Calculated properties

Crystal	Space group	Case	Method	Mean atomic volume [Å^3/atom]	lab value
WMo2C3	P-6m2	at a pressure of 9 GPa	r2SCAN meta-GGA	10.1	-
PdCoSi2	P21/m	-	DFT (PBE)	13.4	-
Si3GeN4SeO	P1	-	DFT (PBE)	13.4	-
ZrTiN2	C2/m	R-3m configuration	DFT (PBEsol)	10.6	-
HfCl4	P2/c	+0.75% biaxial strain in the (001) plane	PBE+D3(BJ)	27.6	unstrained HfCl4 (P2/c): volume = 27.35 Å³/atom (diffraction)
TaPtS4	P2/m	-	PBE+D3(BJ)	19.1	-
CaMgZn4As4	P2/m	-2.4% biaxial strain parallel to (001)	DFT (PBEsol)	18.9	-
Hf2Zr4CS5	P3m1	-	DFT (PBEsol)	16.4	-
CdZnS2	P3m1	-	r2SCAN meta-GGA	22.4	-
Mo3GeSi5	Cm	-	DFT (PBE)	13.8	-
GaAlSb2	P-4m2	-	PET-OMAD-S (machine-learned potential)	28.8	-
SnSrTi2O6	P4mm	-	r2SCAN meta-GGA	12.4	-
GaTaC2	P63mc	-	PET-OMat-S (machine-learned potential)	13.6	-
Sn2Ge3	Cm	+0.75% biaxial strain parallel to (001)	PET-MAD-S 1.6 (machine-learned potential)	28.0	-
LaAg	Pm-3m	-	r2SCAN meta-GGA	27.7	volume = 26.58 Å³/atom (diffraction)
IrCoSi2	P21	uniaxially strained by +1% along [100]	PET-OMat-S (machine-learned potential)	12.3	-
CsH2SbO4	P21	-0.75% biaxial strain parallel to (001)	revPBE	19.6	-
CaMn2Ga2	I4/mmm	-	MACE-MPA-0 (machine-learned potential)	18.6	-
GeSi3	Pm	-	DFT (PBE)	21.3	-
Sr2BiNbO6	Pmm2	-	SevenNet-0 (machine-learned potential)	17.6	-
Pb2ZrSnO6	I4/m	at 8 GPa	DFT-LDA	13.0	-
ZnCdO2	P4/mmm	+1.2% biaxial strain in the (100) plane	rev-vdW-DF2+U	11.7	-
Li2MnF6	P-31c	NSP calculation	DFT (PBE)	10.7	Li2MnF6 (P-3m1): volume = 10.44 Å³/atom (diffraction)
GaAl2N2As	P3m1	-	PET-OMat-S (machine-learned potential)	14.5	-
Hf3V2N5	R-3m	+2% biaxial strain parallel to (0001)	SevenNet-0 (machine-learned potential)	10.8	-
Ge3HfO8	C2/m	-	r2SCAN meta-GGA	10.1	-
Sc2InGaAl2N6	C2	at a pressure of 4 GPa	DFT (PBEsol)	10.1	-
Sr2RuTaO6	P4/mmm	-	DFT (PBEsol)	12.6	-
wurtzite GaP	-	+0.75% biaxial strain parallel to (0001)	r2SCAN meta-GGA	20.5	unstrained GaP (F-43m): volume = 20.24 Å³/atom (diffraction)
CdIn2SiO6	P4/mmm	at a pressure of 4 GPa	DFT (PBE)	11.9	-
Ni6SnGeSi	P-6	-	DFT (PBE)	12.9	-
SnSi4CGe4	R3m	at a pressure of 6 GPa	GFN1-xTB (tight binding)	20.0	-